| Compound | Symmetry | System | Functional | Result | lab value |
|---|---|---|---|---|---|
| nickel(II) selenide | P4/nmm, #129 | - | rev-vdW-DF2 | density 6.633 g cm⁻³; average nearest-neighbor distance ⟨d_NN⟩ 2.363 Å; a-axis lattice constant 3.606 Å; c-axis length 5.302 Å; minimum Ni–neighbor distance d_min 2.363 Å | NiSe (mäkinenite, R3m): density = 7.23 g/cm³ |
| magnesium orthosilicate | P-3m1, #164 | initial space group C2/m | r²SCAN | density 3.124 g cm⁻³; average nearest-neighbor distance ⟨d_NN⟩ 1.768 Å; a-axis lattice constant 6.055 Å; c-axis length 4.710 Å; minimum Mg–neighbor distance d_min 1.995 Å | Mg2SiO4 (forsterite, Pnma): density = 3.214 g/cm³ (at STP) |
| NbWTe4 | P-3m1 | - | rev-vdW-DF2 | density 8.362 g cm⁻³; average nearest-neighbor distance ⟨d_NN⟩ 2.770 Å; a-axis lattice constant 3.598 Å; c-axis length 27.89 Å; ⟨d_NN⟩ (Te site, 3-fold coordination) 2.771 Å | - |
| titanium monosilicide | Cmmm, #65 | relaxed from Cmmm | DFT-LDA | density 4.569 g cm⁻³; average nearest-neighbor distance ⟨d_NN⟩ 2.600 Å; a-axis lattice constant 3.587 Å; unit-cell edge length b 4.087 Å; c-axis length 3.766 Å; minimum Ti–neighbor distance d_min 2.600 Å | TiSi (orthorhombic, Pnma): density = 4.34 g/cm³ (printed as specific gravity) |
| PbSi5N8 | R-3m | - | r²SCAN | density 5.804 g cm⁻³; average nearest-neighbor distance ⟨d_NN⟩ 1.855 Å; a-axis lattice constant 5.648 Å; c-axis length 14.28 Å; ⟨d_NN⟩ (Pb site, 6-fold coordination) 2.134 Å | - |
| AlY2Sc2N5 | C2/m, #12 | - | r²SCAN | density 4.973 g cm⁻³; average nearest-neighbor distance ⟨d_NN⟩ 2.227 Å; a-axis lattice constant 10.76 Å; unit-cell edge length b 3.223 Å; c-axis length 7.980 Å; interaxial angle β in the conventional cell 118.3 ° | - |
| L12 Ni3Fe | Pm-3m, #221 | biaxially strained by -2% in the (001) plane | GGA-PBEsol | density 9.255 g cm⁻³; average nearest-neighbor distance ⟨d_NN⟩ 2.416 Å; shortest Ni nearest-neighbour distance 2.416 Å; maximum first-shell Ni–neighbour separation r_max 2.469 Å; strain along the (001) plane normal 2.223 % | - |
| Li2GeTeO6 | R3, #146 | - | GGA-PBE | density 5.259 g cm⁻³; average nearest-neighbor distance ⟨d_NN⟩ 1.928 Å; a-axis lattice constant 5.061 Å; c-axis length 13.24 Å; ⟨d_NN⟩ (Ge site, 6-fold coordination) 1.933 Å | a = 5.008, c = 14.342 Å (diffraction) |